Calculated properties

[GGA-PBE] cubic Li₂CuBi (Fm3̄m) (remark: without LO-TO splitting): highest optical phonon frequency at Γ = 336 cm-1
[GGA-PBEsol] BiSbTe₃, 2D sheet, +4.5% biaxial strain in its plane (remark: without LO-TO splitting): highest optical phonon frequency at Γ = 151 cm-1
[SevenNet-l3i5 (machine-learned potential)] tetragonal MnCo₄Ni₃ (P4̄m2) (remark: without LO-TO splitting): highest optical phonon frequency at Γ = 281 cm-1
[GFN1-xTB (tight binding)] ω-titanium, +1% biaxial strain in the (10-10) plane (remark: without LO-TO splitting): highest optical phonon frequency at Γ = 280 cm-1
[SevenNet-0 (machine-learned potential)] hexagonal AgAl (P6̄m2) (remark: without LO-TO splitting): highest optical phonon frequency at Γ = 247 cm-1
[GGA-PBE] CaLaTi2O6 (Fm-3m) (remark: without LO-TO splitting): highest optical phonon frequency at Γ = 777 cm-1
[GGA-PBEsol] perovskite barium zirconium sulfide (Pnma), +3% biaxial strain in the (100) plane (remark: without LO-TO splitting): highest optical phonon frequency at Γ = 356 cm-1
[GGA-PBEsol] monoclinic Ga₄Al₂P₃Sb₃ (Pm) (remark: without LO-TO splitting): highest optical phonon frequency at Γ = 401 cm-1
[PET-OMat-S (machine-learned potential)] orthorhombic Nb₃WO₈ (Cmmm) (remark: without LO-TO splitting): highest optical phonon frequency at Γ = 689 cm-1
[MACE-MPA-0+D3(BJ) (machine-learned potential)] tetragonal InGaAl₂Sb₄ (P4̄2m) (remark: without LO-TO splitting): highest optical phonon frequency at Γ = 300 cm-1
[DFT-LDA] Ge3Si3N8 (Imm2), -1.5% biaxial strain in the (001) plane (remark: without LO-TO splitting): highest optical phonon frequency at Γ = 949 cm-1
[PET-OMat-S (machine-learned potential)] cubic ErVO₃ (Pm3̄m) (remark: without LO-TO splitting): highest optical phonon frequency at Γ = 756 cm-1
[PET-OMat-S (machine-learned potential)] orthorhombic ordered WSn₀.₂Si₁.₈ (Fmm2) (remark: without LO-TO splitting): highest optical phonon frequency at Γ = 407 cm-1
[PET-OMat-S (machine-learned potential)] HgZnTe2 (P-4m2), -3% uniaxial strain along [001] (remark: without LO-TO splitting): highest optical phonon frequency at Γ = 158 cm-1
[DFT-LDA] CsRbMgSe2 (P-4m2) (remark: without LO-TO splitting): highest optical phonon frequency at Γ = 252 cm-1
[r²SCAN] B2 YZn, +2% biaxial strain in the (111) plane (remark: without LO-TO splitting): highest optical phonon frequency at Γ = 152 cm-1
[SevenNet-l3i5 (machine-learned potential)] KNa2Cl3 (Immm) (remark: without LO-TO splitting): highest optical phonon frequency at Γ = 190 cm-1
[PET-OMat-S (machine-learned potential)] tetragonal CaPd₂P₂ (I4/mmm) (remark: without LO-TO splitting): highest optical phonon frequency at Γ = 424 cm-1
[PBE+D3] rhombohedral indium monoselenide (R3m) (remark: without LO-TO splitting): highest optical phonon frequency at Γ = 226 cm-1; vs experimental value: highest zone-centre phonon = 225 cm⁻¹ (γ (3R), single crystal, A1 nonpolar mode, Raman scattering)
[GGA-PBE] NiAs-type scandium monotelluride, +2% biaxial strain in the (0001) plane (remark: without LO-TO splitting): highest optical phonon frequency at Γ = 210 cm-1
[GGA-PBEsol] delafossite AgAlO2 (R-3m), -2.4% uniaxial strain along [0001] (remark: without LO-TO splitting): highest optical phonon frequency at Γ = 732 cm-1; vs experimental value: unstrained AgAlO2 (3-layer polytype, R-3m): highest zone-centre phonon = 711 cm⁻¹ (powder, Raman)
[SevenNet-l3i5 (machine-learned potential)] orthorhombic Cs₂Pt₃S₂Se₂ (Fmm2), +3% uniaxial strain along [100] (remark: without LO-TO splitting): highest optical phonon frequency at Γ = 306 cm-1
[MACE-MPA-0 (machine-learned potential)] rock-salt hafnium nitride, +2.25% biaxial strain in the (001) plane (remark: without LO-TO splitting): highest optical phonon frequency at Γ = 404 cm-1
[GGA-PBE] cubic TaGe (F4̄3m) (remark: without LO-TO splitting): highest optical phonon frequency at Γ = 235 cm-1
[PET-OMAD-S (machine-learned potential)] HfZr2CN2 (P3m1) (remark: without LO-TO splitting): highest optical phonon frequency at Γ = 602 cm-1
[PET-OMat-S+D3(BJ) (machine-learned potential)] BiSbSe3 (C2/m) (remark: without LO-TO splitting): highest optical phonon frequency at Γ = 193 cm-1
[AM05] cubic ordered Sn₀.₁₂₅Si₀.₈₇₅ (P4̄3m), +1% biaxial strain in the (001) plane, other dimensions held (remark: without LO-TO splitting): highest optical phonon frequency at Γ = 468 cm-1
[DFT-LDA] B1 chromium nitride (remark: not the ground state; doubtful; without LO-TO splitting): highest optical phonon frequency at Γ = 290 cm-1; vs experimental value: CrN (Fm-3m): highest zone-centre phonon = 403 cm⁻¹ (film, 300 K, far-infrared ellipsometry)
[GGA-PBEsol] orthorhombic TaRuRhCo (Pmmm) (remark: without LO-TO splitting): highest optical phonon frequency at Γ = 232 cm-1
[GGA-PBE] monoclinic HfSi₂O₆ (C2) (remark: without LO-TO splitting): highest optical phonon frequency at Γ = 1066 cm-1
[SevenNet-l3i5 (machine-learned potential)] trigonal NbMoN (P3m1) (remark: without LO-TO splitting): highest optical phonon frequency at Γ = 436 cm-1
[MACE-MPA-0+D3(BJ) (machine-learned potential)] Hf2PbSiO8 (I-4m2) (remark: without LO-TO splitting): highest optical phonon frequency at Γ = 912 cm-1